Calculated properties

Within HSE06@PBE, hafnium oxide (C2/m) ((100)-plane biaxial strain: -0.8%) is found to have a theoretical smallest direct gap of 7.184 eV. When unstrained HfO2 (monoclinic, P21/c) is measured, the smallest direct gap is 5.61 eV (powder, 300 K, diffuse reflectance).

YScAlN3 (Imm2) (in the YScGaN3 lattice) was studied in DFT-r2SCAN, where its theoretical smallest direct gap equals 1.617 eV.

Within AM05, LaLuTaNbO8 (P2) is found to have a theoretical smallest direct gap of 3.665 eV.

Within DFT-HSE06, InAl2P3 (P3m1) is found to have a theoretical smallest direct gap of 2.816 eV.

Cu2InAlO4 (P-3m1) ((0001)-plane biaxial strain: +0.8%) was studied in DFT-PBEsol, where its theoretical smallest direct gap equals 1.293 eV.

Within HSEsol, V2MnCoAs2 (R3m) (-3% biaxial strain in the (11-20) plane) is found to have a theoretical smallest direct gap of 1.001 eV.

Within HSEsol, Sn3SiO8 (Immm) is found to have a theoretical smallest direct gap of 2.873 eV.

Mg2Cd2SeTe3 (Amm2) (uniaxial strain ε = +2% along [001]) was studied in DFT-r2SCAN, where its theoretical smallest direct gap equals 1.580 eV.

ScAl5N6 (C2/m) was studied in DFT-PBEsol, where its theoretical smallest direct gap equals 3.142 eV.

Within HSE06@PBE, beta-germanium nitride is found to have a theoretical smallest direct gap of 3.307 eV.

Within r2SCAN+rVV10, GaAlO3 (R3m) (-1% uniaxial strain along [1-100]) is found to have a theoretical smallest direct gap of 2.468 eV. Experiment gives GaAlO3 (alloy, R-3c) a band gap of 6.45 eV (film, XPS energy-loss onset).

Cd7S5Se2 (R3m) ((0001) plane strained biaxially by -4.5%, remaining dimensions unchanged) was studied in DFT-PBE, where its theoretical smallest direct gap equals 0.559 eV.

Within vdW-DF, Y4MgZnSe8 (F-43m) (under 0.5 GPa pressure) is found to have a theoretical smallest direct gap of 0.851 eV.

CdHgSSe (Pmm2) ((001) plane strained biaxially by +3.6%, remaining dimensions unchanged) was studied in DFT-HSE06, where its theoretical smallest direct gap equals 0.708 eV.

Within DFT-PBEsol, TiSiC2 (P63mc) is found to have a theoretical smallest direct gap of 0.999 eV.

LiAgF2 (I-42d) was studied in HSE06@PBE, where its theoretical smallest direct gap equals 3.191 eV.